{"compound": "Sc2IrCuAl4", "space_group": "Amm2", "method": "r2SCAN", "average volume per atom [Å^3/atom]": 17}
{"compound": "MnVGe", "space_group": "Pnma, no. 62", "method": "r2SCAN", "Vzz(V) [×10²¹ V/m²]": -1.31, "ηQ(V)": 0.82, "absolute value of eQV_zz/h at the vanadium nucleus [MHz]": 1.65, "max. NQR freq. (V) [MHz]": 0.328, "Vzz(Mn) [×10²¹ V/m²]": 1.95, "ηQ(Mn)": 0.33}
{"compound": "MnMgI4", "space_group": "C2/m, no. 12", "method": "r2SCAN+U+rVV10", "m*_DOS,h [mₑ]": 2.5, "valence-band effective DOS at 300 K [cm⁻³]": 9.9e+19, "splitting between the top valence band and the next same-spin band [eV]": 0.08}
{"compound": "SrPdCuSb2", "space_group": "I-4m2", "method": "r2SCAN", "antimony 5p occupation number per atom": 3.9, "normalized first moment of the occupied Sb 5p projected density of states about EF [eV]": -3.49}
{"compound": "wurtzite indium phosphide", "space_group": "P6_3mc, no. 186", "method": "r2SCAN with spin–orbit coupling", "r2SCAN+SOC band gap [eV]": 1.14, "lab value": "InP (P63mc): band gap = 1.42 eV (nanostructure, 300 K, photoluminescence)"}
{"compound": "PdNi2S4", "space_group": "Fd-3m, no. 227", "method": "r2SCAN", "calculated bandgap [eV]": 0.0}
{"compound": "La5Cu4Ag", "space_group": "P4/mmm", "method": "r2SCAN", "DOS at EF [per eV per atom]": 0.75}
{"compound": "Cu2KCs3P2", "space_group": "Pm, no. 6", "method": "r2SCAN+rVV10", "Bader partial charge averaged over Cs sites [e]": 0.67, "Bader partial charge averaged over K sites [e]": 0.76, "Bader partial charge averaged over Cu sites [e]": -0.08, "Bader partial charge averaged over P sites [e]": -1.31}
{"compound": "lithium orthoniobate (Li3NbO4)", "space_group": "C2/m, no. 12", "method": "r2SCAN", "B/G ratio": 2.35, "longitudinal sound velocity [km/s]": 6.30, "speed of sound (transverse waves) [km/s]": 3.28, "mean sound velocity vm [km/s]": 3.67, "characteristic Debye temperature Θ [K]": 520, "minimum lattice contribution to the thermal conductivity [W/m·K]": 1.6}
{"compound": "Rh16Zr6Si7", "space_group": "Fm-3m, no. 225", "method": "r2SCAN", "Vzz(Zr) [×10²¹ V/m²]": 4.68, "ηQ(Zr)": 0.00, "absolute value of eQV_zz/h at the zirconium nucleus [MHz]": 19.9, "max. NQR freq. (Zr) [MHz]": 5.98}
{"compound": "Mn2Np", "space_group": "Fd-3m, no. 227", "method": "r2SCAN", "on-site magnetic moment m_Np [μ_B]": -4.05, "on-site magnetic moment m_Mn [μ_B]": 3.32, "lab value": "ordered moment = 0.3 μB (cubic Laves phase (MgCu2 type), for Np, neutron diffraction or Mössbauer), ordered moment = 0.2 μB (cubic Laves phase (MgCu2 type), for Mn, neutron diffraction or Mössbauer)"}
{"compound": "BiCu2F8", "space_group": "I222", "method": "r2SCAN+U", "magnetic polarization J [T]": 0.087, "spin polarization at the Fermi level [%]": -54}